| crystal | space group | case | theory | average volume per atom [Å³/atom] | experiment |
|---|---|---|---|---|---|
| rhombohedral CaB<sub>2</sub>HfO<sub>6</sub> | #167 | -3.6% biaxial strain parallel to (0001) | PBEsol | 10.9 | - |
| stannite-type CZTSe | - | -0.8% strain applied along the [110] axis | r2SCAN | 23.0 | unstrained Cu2ZnSnSe4 (I-42m): volume = 22.93 Å³/atom (diffraction) |
| triclinic AgAlCOCl<sub>4</sub> | #2 | - | rVV10 | 23.9 | - |
| orthorhombic Be<sub>2</sub>SnZn<sub>2</sub>Se<sub>5</sub> | #44 | - | optB88-vdW | 22.7 | - |
| rhombohedral MoV<sub>2</sub>S<sub>6</sub> | #148 | +1.6% strain applied along the [11-20] axis | r2SCAN+rVV10 | 17.5 | - |
| Ba4Ra2As3I3 | P-1 | - | PET-MAD-S 1.6 (machine-learned potential) | 43.4 | - |
| tetragonal Hf<sub>3</sub>TiN<sub>4</sub> | #139 | - | HSE06 | 11.1 | - |
| L12 TaCo<sub>3</sub> | #221 | +0.8% biaxial strain parallel to (111) | EAM (force field) | 12.5 | unstrained TaCo3 (Pm-3m): volume = 12.36 Å³/atom (diffraction) |